First-principles data

Sc3TiRh4BiTe3 (P-43m) by HSE06 hybrid DFT → calculated smallest direct gap 1.39 eV, calculated Eg (with SOC) 1.04 eV
RhAsSe (P213) by r2SCAN meta-GGA → V/N 17.7 Å³/atom
YNi4B (yttrium nickel boride) (P6/mmm, no. 191) by r2SCAN meta-GGA → total magnetic moment per atom 0.00 μB per atom
RbNaGe2O5 (Pna21) by r2SCAN meta-GGA → STH level depth 2.27 eV, hole self-trapping energy 1.00 eV
TiWN2 (titanium tungsten nitride) (Imm2, no. 44) by r2SCAN meta-GGA → ρ 11.02 g cm⁻³, E_compound − E_competing phases -9 meV per atom, cohesive energy 6.78 eV per atom, N(EF) 0.04 per eV per atom
Sr3SnF2 (strontium tin fluoride) (Cmcm, no. 63) by HSE06 hybrid DFT → calculated smallest direct gap 1.47 eV, calculated Eg (with SOC) 1.40 eV
La3InN2 (lanthanum indium nitride) (P63/mmc, no. 194) by r2SCAN meta-GGA → calculated energy gap 0.00 eV
D022 Al3Nb by r2SCAN+rVV10 → V/N 15.7 Å³/atom
Zn5SeS4 (I-4m2) by r2SCAN meta-GGA → energy of the next band above the CBM at the same k-point, relative to the CBM 1.25 eV, minimum splitting between the top two valence bands near the VBM 0.00 eV, hole effective mass in the lightest direction 0.66 m_0, mh* along the heaviest direction 1.18 m_0, splitting between the spin-up and spin-down valence band maxima 0.00 eV, energy separation to the next band at the valence band maximum 0.00 eV
Ru3OsGeSi3 (P21) by r2SCAN meta-GGA → V/N 13.4 Å³/atom
B6CLi (Amm2, no. 38) by DD-r2SCANH → calculated energy gap 2.20 eV
Li7AlNb2O10 (lithium aluminum niobium oxide) (P1, no. 1) by r2SCAN meta-GGA → B0 112 GPa
Mg4VS5 (magnesium vanadium sulfide) (I4/m, no. 87) by r2SCAN+rVV10 → ΔHf -1.60 eV per atom
Zr2N (Fd-3m), (100) surface by r2SCAN meta-GGA → vacuum work function 3.37 eV
AsGaInP (R3m, no. 160) by G0W0@r2SCAN (with r2SCAN's spin-orbit coupling added) → calculated G0W0+SOC direct band gap 1.12 eV, calculated Eg,dir − Eg (G0W0+SOC) 0.00 eV
ordered In0.5Al0.5Te (I4/mcm, no. 140) by HSE06 hybrid DFT → calculated energy gap 0.27 eV
Cu-Ga-Al compound CuGaAl (R-3m, no. 166), (01-12) face by r2SCAN meta-GGA → vacuum work function 4.47 eV
AcNb4C4 (actinium niobium carbide) (I4/m, no. 87) by r2SCAN meta-GGA → V/N 14.7 Å³/atom
AuBr32Cl16Sr16Tl15 (P2, no. 3) by r2SCAN meta-GGA → B0 19 GPa
Ta-Co-Ga-Sn compound Ta3Co3GaSn2 (Imm2, no. 44) by r2SCAN meta-GGA → V/N 16.8 Å³/atom
Li3Ge (Fm-3m) by r2SCAN meta-GGA → total magnetic moment per atom 0.00 μB per atom
AsO5P (C2/c, no. 15) by r2SCAN+rVV10 → ΔHf -1.79 eV per atom
Li10SrLa4Al4SiO20 (Cm) by an estimate of Ce³⁺'s light (PBEsol ΔSCF and a learned potential's force constants) → Ce(III) luminescence Stokes shift (est.) 0.23 eV, predicted full width at half maximum of each of the two Ce³⁺ emission sub-bands at 300 K 198 meV
Mg2NiO3 (P4/mmm) by HSE06 hybrid DFT → ΔHf -2.37 eV per atom